First-principles data

PBEsol+SOC gives Ir<sub>2</sub>O<sub>8</sub>TaV in Immm a total magnetic moment per atom of 0.08 μ_B/atom.

WC predicts that Ni4Ag in R-3m (on the lattice of Pd4Ag) has a total magnetic moment per atom of 0.56 μ_B/atom.

r²SCAN predicts that Ni<sub>3</sub>O<sub>6</sub>Pt in R3 has a total magnetic moment per atom of 0.00 μ_B/atom.

HSE predicts that CoCuRuTi in F-43m has a total magnetic moment per atom of 0.45 μ_B/atom.

LDA predicts that full-Heusler Co<sub>2</sub>FeSi (uniaxially strained by -1.2% along [001]) has a total magnetic moment per atom of 1.17 μ_B/atom. Measurements on unstrained Co2FeSi (Fm-3m) find a saturation moment per atom of 1.48 μB (1.8 K, SQUID magnetometry).

SOGGA gives Ge<sub>3</sub>Mn<sub>4</sub>PbSr<sub>2</sub> in Amm2 a total magnetic moment per atom of 0.83 μ_B/atom.

r²SCAN+rVV10 predicts that tetragonal CoFe has a total magnetic moment per atom of 0.57 μ_B/atom. Experiment gives CoFe (CuZn type, Pm-3m) a saturation moment per atom of 2.35 μB (0 K, ordered state).

optB86b-vdW+U gives GdNSn in P4/nmm a total magnetic moment per atom of 2.21 μ_B/atom.